Calculated properties

Calculations on a nanosheet of CdI2-type HfSe₂ (2 ML) with rVV10 yield a calculated E_g^dir of 1.427 eV. Measurements on bulk HfSe2 (1T, P-3m1) find a smallest direct gap of 2.02 eV (reflectivity).

Calculations on the rhombohedral OPYZn(112̄0) surface (space group R3̄m, #166) (t_film = 7.7 Å) with PBE yield a calculated E_g^dir of 1.561 eV.

Calculations on the orthorhombic IIn(010) surface (space group Cmcm, #63) (t_film = 12.4 Å) with HSE06@PBE yield a calculated E_g^dir of 2.253 eV.

With r2SCAN+D3(BJ), we obtain for the tetragonal BeP₂Sn(110) surface (space group I4̄2d, #122) (t_film = 3.8 Å) a calculated E_g^dir of 1.641 eV.

With PBEsol+D3, we obtain for rhombohedral I₃Sb (space group R3̄, #148) a calculated E_g^dir of 2.022 eV. When it is measured, the band gap is 2.3 eV.

Calculations on the (10-10) surface of wurtzite ZnS (space group P63mc) (6.6 Å film) with HSE06@PBE yield a calculated E_g^dir of 3.581 eV. Measurements on bulk ZnS (2H, P63mc) find a band gap of 3.91 eV (2 K, gap at Gamma).

Calculations on a (110) film of SiO2 (about 12 Å thick) with PBEsol yield a calculated E_g^dir of 3.892 eV.

With HSEsol, we obtain for rhombohedral Br₃Cl₃CsKPt (space group R3m, #160) a calculated E_g^dir of 2.736 eV.

Calculations on a nanosheet of monoclinic InSe (space group C2/m, #12) (thickness 1 layer) with HSE06@PBE yield a calculated E_g^dir of 2.675 eV. In experiments on bulk InSe (hexagonal layered), the smallest direct gap is 1.4 eV.

Calculations on the anatase O₂Ti(110) surface (space group I4₁/amd, #141) (t_film = 5.3 Å) with PBEsol yield a calculated E_g^dir of 2.847 eV. Experiment gives bulk O2Ti (anatase, I41/amd) a smallest direct gap of 3.5 eV.

Calculations on the orthorhombic AlB₂N₃(100) surface (space group Imm2, #44) (t_film = 4.1 Å) with LAK yield a calculated E_g^dir of 1.884 eV.

Calculations on the tetragonal HfO₂(101) surface (t_film = 8.8 Å) with PBE yield a calculated E_g^dir of 4.415 eV. Experimentally, bulk HfO2 (monoclinic, P21/c) has a smallest direct gap of 5.61 eV (powder, 300 K, diffuse reflectance).

Calculations on a nanosheet of trigonal HSi (space group P3̄m1, #164) (4 ML) with r2SCAN+D3(BJ) yield a calculated E_g^dir of 2.441 eV.

With HSE06, we obtain for the alpha-cristobalite-like CO₂(001) surface (t_film = 7.0 Å) a calculated E_g^dir of 7.652 eV.

With HSE06, we obtain for the monoclinic Al₄AsPSb₂(010) surface (space group Cm, #8) (t_film = 4.1 Å) a calculated E_g^dir of 2.605 eV.

Calculations on a (100) thin film of AlCu₃In₂O₆ (approximately 14 Å thick, indexed in the unit cell of the ordered structure) with HSE06 yield a calculated E_g^dir of 1.558 eV.

With HSE06, we obtain for a nanosheet of rhombohedral BiSbSeTe₂ (space group R3m, #160) (3 ML) a calculated E_g^dir of 0.520 eV.

Calculations on the orthorhombic AgInS₂(010) surface (space group Pna2₁, #33) (t_film = 8.2 Å) with PW91 yield a calculated E_g^dir of 1.322 eV. In experiments on bulk AgInS2 (Pna21), the band gap is 1.98 eV (300 K, polarized electroreflectance).

With HSE06, we obtain for the trigonal ordered HgS₀.₅Se₀.₅(112̄0) surface (space group P3m1, #156) (t_film = 4.3 Å) a calculated E_g^dir of 2.306 eV.

Calculations on orthorhombic ordered GeSe₀.₇₅Te₀.₂₅ (space group Cmc2₁, #36) with rev-vdW-DF2 yield a calculated E_g^dir of 0.670 eV.

With PBEsol, we obtain for the rock-salt AgCl(001) surface (space group Fm3̄m, #225) (t_film = 13.6 Å) a calculated E_g^dir of 2.284 eV. Experimentally, bulk AgCl (Fm-3m) has a smallest direct gap of 5.1 eV (roughly, at an unstated temperature, from the absorption edge).

Calculations on the trigonal IPZn₂(112̄0) surface (space group P3m1, #156) (t_film = 6.0 Å) with PBE0@PBE yield a calculated E_g^dir of 3.718 eV.

Calculations on a nanosheet of monoclinic BiSb₃Se₄Te₂ (space group Pm, #6) (2 ML) with r2SCAN yield a calculated E_g^dir of 0.698 eV.

Calculations on AlSb with TPSS yield a calculated E_g^dir of 1.801 eV. Experiment gives it a smallest direct gap of 2.22 eV (single crystal, 300 K, p-type, electroreflectance).